Crystal  Space group  Theory  Remark  Magnetic moment [Bohr magnetons per atom]  experiment
hexagonal V64RhAl31C32  P-6m2  PBEsol  -  0.00  -
monoclinic Pt2As2O  Cm  r2SCAN  -  0.00  -
hexagonal ThAl2  P6/mmm  r2SCAN  -  0.00  -
LiAl2Te3I  Cm  r2SCAN+rVV10  -  0.00  -
orthorhombic SrSmGa3O7  Cmm2  HSE06  4f moments left out  0.00  -
monoclinic ordered IrSb0.125As2.875  Pm  r2SCAN  -  0.00  -
Fe4Ni3  I4/mmm  r2SCAN  -  1.89  -
cubic Y8WNi8Bi7  F-43m  r2SCAN  the magnetic order is undecided  0.04  -
hexagonal Ru2Pt  P63/mmc  r2SCAN+rVV10  -  0.00  -
CaMg2N2  P-3m1  r2SCAN  -  0.00  -
monoclinic Na2Ba6Si4O15  P21/c  r2SCAN  -  0.00  -
TmAuAl2  Cmcm  r2SCAN  4f moments left out  0.00  -
PaHfTc2  Fm-3m  r2SCAN+rVV10  -  0.00  -
tetragonal NaAg4F5  I4/mmm  r2SCAN+rVV10  -  0.00  -
triclinic Cu3Ta14S24  P1  r2SCAN+rVV10  -  0.00  -
3R-La2Ni7  -  r2SCAN  the magnetic order is undecided  0.15  La2Ni7 (P63/mmc): saturation moment per atom = 0.06778 μB (polycrystal, in a saturating field, 5 K, magnetisation to 9 T)